Simulation summary

hexagonal La$_2$Pd$_2$SiAs [#187], (11$\bar{2}$0) surface plane, 6.4 Å film
functional: r2SCAN+SOC
work function: 3.45 eV

tetragonal Cu$_2$Al$_5$ [#139], (101) surface plane, 8.3 Å film
functional: DFT-PBEsol
remark: doubtful
electronic density of states near the Fermi level (within about 0.2 eV): 0.345 states/eV per atom

monoclinic Y$_4$AuGaO [#11], neutral gold vacancy, 28-atom cell, from the pure elements
functional: hybrid DFT (HSE06)
remark: doubtful: it includes the strain energy of another functional's geometry
formation enthalpy: 3.13 eV

monoclinic Cd$_5$HgS$_3$Te$_2$Se [#8]
functional: DFT (r2SCAN)
mean interatomic distance between tellurium and its 4 nearest neighbouring atoms: 2.810 Å
mean interatomic distance between selenium and its 4 nearest neighbouring atoms: 2.656 Å

scheelite-type KTcO4 [I41/a], (001) surface, 9.4 Å film
functional: DFT (r2SCAN)
average nearest-neighbor distance ⟨d$_{NN}$⟩: 1.888 Å
slab thickness between the outermost nuclei: 8.170 Å
smallest interatomic separation: 1.704 Å

monoclinic ordered Mg$_{0.5}$Cd$_{0.5}$TiN$_2$ [#7]
functional: PET-OMat-S+D3(BJ) (machine-learned potential)
cell volume per atom: 13.1 A^3/atom

orthorhombic indium(I) tetraiodoindate(III) [#52]
functional: hybrid DFT (HSE06)
a-axis length: 8.590 Å
unit cell dimension b: 11.34 Å
c-axis lattice parameter: 11.57 Å
ρ$_{calc}$: 4.343 g cm⁻³
average nearest-neighbor distance ⟨d$_{NN}$⟩: 2.867 Å
smallest interatomic separation: 2.736 Å
measured: a = 8.425, b = 10.969, c = 11.162 Å (diffraction, on the paper's own axes), density 4.71 g/cm³ (298 K)

tetragonal LiAg$_3$Br$_4$ [#121], neutral lithium vacancy, 32-atom cell, from the pure elements
functional: revTPSS
remark: doubtful: it includes the strain energy of another functional's geometry
formation enthalpy: 3.31 eV

rhombohedral Ca$_2$LaAg$_2$Ge$_2$ [#166]
functional: DFT-PBEsol
lowest Γ-point phonon frequency excluding acoustic modes (imaginary reported as negative): 44.30 1/cm

m-lanthanum orthovanadate
functional: GW (G0W0 from r2SCAN)
calculated largest energy gap near the Fermi level: 5.937 eV
calculated gap between the highest occupied and lowest unoccupied levels: 5.937 eV
measured: optical gap 3.4 eV (roughly, from a Tauc plot that assumes an indirect gap, at room temperature, by diffuse reflectance, on a polycrystal)

MgHf2C [P63/mmc], neutral Hf vacancy, 32-atom cell
functional: optB88-vdW
electronic density of states near the Fermi level (within about 0.4 eV): 0.674 states/eV per atom

orthorhombic W$_5$Ag$_3$ [#71], (100) surface plane, 8.3 Å film
functional: DFT (r2SCAN)
average nearest-neighbor distance ⟨d$_{NN}$⟩: 2.604 Å
slab thickness between the outermost nuclei: 7.137 Å
smallest interatomic separation: 2.480 Å

tetragonal Ba$_2$F$_2$BrI [#99]
functional: DFT (r2SCAN)
a-axis length: 4.572 Å
c-axis lattice parameter: 7.968 Å

Ti5NbAl2C4 [P3m1], neutral Al vacancy (next to 6 Al and 6 Ti), 48-atom cell, from the pure elements
functional: r2SCAN+SOC
remark: doubtful: it includes the strain energy of another functional's geometry
formation enthalpy: 3.01 eV

monoclinic RuCo$_2$Ni$_3$Al$_6$ [#10], (100) surface plane, 12.1 Å film
functional: BLYP
remark: doubtful: it includes the strain energy of another functional's geometry
surface energy: 1.34 J/m^2

trigonal Sc$_3$HfC$_2$S$_2$ [#156]
functional: DFT-PBEsol
electronic density of states near the Fermi level (within about 0.4 eV): 0.258 states/eV per atom

monoclinic NaPb$_2$O$_6$I [#14], substitutional selenium impurity at the oxygen site (site 1 of 3), 1 in 24
functional: MACE-MPA-0 (machine-learned potential)
substitutional energy: 2.84 eV

orthorhombic Ti$_3$Pd$_4$Al [#51], neutral titanium vacancy (site 3 of 3), 32-atom cell, from the pure elements
functional: AM05
remark: doubtful: it includes the strain energy of another functional's geometry
formation enthalpy: 1.69 eV

orthorhombic ordered In$_{0.4}$Ga$_{0.6}$As$_{0.2}$Sb$_{0.8}$ [#44], (100) surface plane, 8.7 Å film
functional: DFT (r2SCAN)
E$_{vac}$ − E$_{VBM}$: 4.71 eV

ZrSi2 [Cmcm]
functional: DFT-PBEsol
electronic density of states near the Fermi level (within about 0.4 eV): 0.249 states/eV per atom

monoclinic V$_3$Se$_3$S [#8]
functional: DFT (r2SCAN)
remark: doubtful: the cells may be in different spin or electronic states, so their differences needn't come from the stated change
electronic density of states near the Fermi level (within about 0.4 eV): 0.464 states/eV per atom
electron spin polarization in an energy window around E$_F$: 97.18 %
largest single-site spin moment (m$_{max}$): 2.286 μB

NbRh, slab model of the (101) surface, about 11 Å thick
functional: DFT-PBEsol
a-axis length: 2.832 Å
unit cell dimension b: 4.758 Å
average nearest-neighbor distance ⟨d$_{NN}$⟩: 2.648 Å
height difference Δz between the highest and lowest atoms: 9.241 Å

tetragonal BeCd$_2$HgTe$_4$ [#121]
functional: MACE-MPA-0 (machine-learned potential)
ΔH$_f$: -0.37 eV per atom

monoclinic WAlO$_4$ [#12], substitutional rhenium impurity at the tungsten site, 1 in 6
functional: DFT-PBEsol
remark: doubtful: two programs disagree under PBEsol
substitutional energy: 1.88 eV